First-principles data

## HgGeSb₂ (R3m, No. 160)
GGA-PBEsol results
density of states within about 0.4 eV of the Fermi energy: 0.350 states/eV per atom

## ZrO₂(100) slab (Pca2₁, No. 29), thickness t = 8.0 Å
GGA-PBE results
theoretical lowest direct bandgap: 3.706 eV
experiment: bulk ZrO2 (monoclinic, P21/c): smallest direct gap = 5.3 eV (electron energy loss spectroscopy)

## AgAl₃(010) slab (C2/m, No. 12), thickness t = 5.9 Å
PBE+D3(BJ) results
density of states within about 0.2 eV of the Fermi energy: 0.607 states/eV per atom

## HfZr₃S₈ (P1, No. 1), point defect V_{Zr} (q = 0) (site 1 of 3), pure-element reservoirs, 24-atom supercell
GGA-PBEsol results
E_f: 7.23 eV

## ScTi₃N₄ (R3̄m, No. 166)
GGA-PBE results
density of states within about 0.4 eV of the Fermi energy: 0.365 states/eV per atom
Hill shear modulus: 181.3 GPa
modulus of elasticity (Hill average): 440.2 GPa
elastic constant C11: 490.9 GPa
elastic constant C12: 132.1 GPa
elastic constant C13: 144.4 GPa

## ZrTiC₂ (R3̄m, No. 166), point defect Ti_{Zr} (q = 0), 28 atoms/cell
GGA-PBEsol results
density of states within about 0.4 eV of the Fermi energy: 0.169 states/eV per atom

## Ga3Te2Se, Sb substituting for Te (site 4 of 4) in a sheet, 8.33% Sb
LDA results
work function: 5.18 eV

## 3R-TaS2 (R3m), sheet, 4 layers
PBE+D3(BJ) results
work function: 5.96 eV
experiment: TaS2 (P63/mmc): work function = 5.6 eV